Calculated properties

Formula & Symmetry & System & observed & Functional & Remark & Result \\
\hline
NaInO2 (sodium indate) & No. 166 & at the lattice parameters of AgInO2 & unstrained NaInO2 (R-3m): band gap 3.9 eV (powder) & PBE+D4 & - & calculated band gap 0.96 eV \\
TaCrCN & R3m & - & - & SCAN & - & net magnetic moment 0.50 μB per atom \\
TiCoNiAl & No. 99 & - & - & SCAN & - & volume 12.2 Å³ per atom \\
BaCaHf2O6 & P4mm & P4mm order with 67% unlike pairs & - & optB88-vdW & - & hole mass (harmonic mean over directions) 1.670 m_e \\
GaScO3 & No. 161 & at the lattice parameters of GaAlO3 & - & GGA-PBEsol & - & lowest optical phonon at the zone centre (negative if imaginary) 209.3 cm⁻¹; mean electronic relative permittivity 4.463; long-wavelength refractive index (mean over directions) 2.113; birefringence (extraordinary less ordinary index) -0.056 \\
Cu2InScO4 & No. 164 & - & - & revPBE & - & mean electron effective mass 0.49 electron masses \\
ZnIn6GeN8 & P3m1 & - & - & DFT-LDA & doubtful: it includes the strain energy of another functional's geometry & formation energy -0.35 eV per atom \\
ordered Ge0.5Si0.5C & No. 187 & +1% [0001] uniaxial strain & - & PBEsol+D3(BJ)-ATM & - & static dielectric constant 18.9 \\
Cd2ZnS2Se & No. 44 & -1.2% [010] uniaxial strain & - & GGA-PBEsol & doubtful & mean electronic relative permittivity 6.790; long-wavelength refractive index (mean over directions) 2.606 \\
Mg2ZnSTe2 & P3m1 & - & - & MACE-MPA-0+D3(BJ) (machine-learned potential) & - & bulk modulus 42 GPa \\
CuCl & Fm-3m & - & CuCl (P63mc): volume 21.25 Å³/atom (diffraction) & RPBE & - & volume 18.2 Å³ per atom \\
TiTaNb2Co4 & No. 38 & - & - & r2SCAN meta-GGA & - & volume 13.6 Å³ per atom \\
In2AlP2Sb & No. 44 & +1.5% biaxial strain parallel to (100) & - & HSE06@PBE & - & calculated smallest direct gap 0.685 eV \\
galena (lead sulfide) & No. 225 & - & density 7.61 g/cm³ (298 K), a = 5.936 Å (cubic, 299 K) & GGA-PBE & - & density 7.344 g/cm³; mean distance to the nearest neighbour 3.002 Å; lattice constant a 6.004 Å; mean distance from the S site to its 6 nearest neighbours 3.002 Å \\
Rb2ScAgBr6 & No. 225 & +1.5% biaxial strain parallel to (111) & - & GGA-PBE & - & volume 34.3 Å³ per atom \\
In2CdO4 & No. 139 & under an applied pressure of 4 GPa & In2CdO4 (Fd-3m) at ambient pressure: volume 13.75 Å³/atom (diffraction) & GGA-PBEsol & - & volume 12.7 Å³ per atom \\
Heusler FeCo2Ge & No. 225 & - & - & r2SCAN meta-GGA & - & calculated band gap 0.00 eV \\
WMoSe2Te2 & No. 187 & +0.5% biaxial strain parallel to (0001) & - & r2SCAN+D3(BJ) & - & volume 23.0 Å³ per atom \\
Hf5ZrN6 & No. 189 & +1.5% [0001] uniaxial strain & - & GGA-PBE & - & lattice constant a 5.467 Å; lattice constant c 5.541 Å; density 12.36 g/cm³; mean distance to the nearest neighbour 2.280 Å; shortest distance from N to its first shell of neighbours 2.275 Å; longest distance from N to its first shell of neighbours 2.307 Å \\
Al2SeTe2 & No. 166 & - & - & r2SCAN+rVV10 & - & density of states within about 0.2 eV of the Fermi level 0.221 states/eV per atom \\
cubic SRO & No. 221 & - & SrRuO3 (perovskite, Pnma): ordered moment 1.4 μB (for Ru, neutron diffraction) & RPBE & not the ground state & density of states within about 0.2 eV of the Fermi level 0.414 states/eV per atom; spin polarisation near the Fermi level -9.27 %; largest spin moment on one atom 1.077 μB \\
Hf5InN6 & No. 12 & - & - & LAK & doubtful: it includes the strain energy of another functional's geometry & formation energy -1.38 eV per atom \\
LaNi2Zn & No. 194 & +1.5% biaxial strain parallel to (10-10) & - & GGA-PBEsol & - & density of states within about 0.4 eV of the Fermi level 0.672 states/eV per atom \\
NiNbMo2 & No. 225 & at the lattice parameters of TiNbMo2 & - & MACE-MPA-0 (machine-learned potential) & - & bulk modulus 102 GPa \\
ordered Zr0.75Ti0.25Se2 & No. 25 & - & - & GGA-PBEsol & doubtful: the gap is so narrow that the bands may be inverted & mean electron effective mass 1.15 electron masses \\
Ni6GaSn & No. 187 & +3.6% biaxial strain parallel to (0001) & - & GGA-PBE & - & energy relative to the unstrained cell 25.34 meV/atom; mean in-plane stress, positive in tension 8.848 GPa \\
Ca2SnO4 (calcium orthostannate) & No. 55 & -1% [001] uniaxial strain & - & rigid-ion Morse (force field) & - & energy relative to the unstrained cell 0.829 meV/atom; uniaxial stress, positive in tension -2.027 GPa \\
SnP3 (tin triphosphide) & No. 166 & ε = +4.5% along [0001], all other strain components zero & - & GGA-PBE & - & mean distance to the nearest neighbour 2.356 Å; shortest distance from Sn to its first shell of neighbours 2.728 Å; longest distance from Sn to its first shell of neighbours 3.056 Å \\
Ag2NiSn & No. 129 & +2% biaxial strain parallel to (110) & - & GGA-PBEsol & doubtful & energy relative to the unstrained cell 5.179 meV/atom \\
AlB2-type hafnium diboride & No. 191 & under an applied pressure of 4 GPa & - & PET-OMAD-S (machine-learned potential) & without LO-TO splitting & highest zone-center phonon frequency 782 cm⁻¹ \\
ordered W0.5Mo0.5Al5 & No. 149 & +2% biaxial strain parallel to (0001) & - & GGA-PBE & - & density of states within about 0.4 eV of the Fermi level 0.200 states/eV per atom; energy relative to the unstrained cell 9.641 meV/atom; mean in-plane stress, positive in tension 4.890 GPa \\
BaCdOSe & Cmcm & - & - & GGA-PBEsol & - & calculated smallest direct gap 0.992 eV \\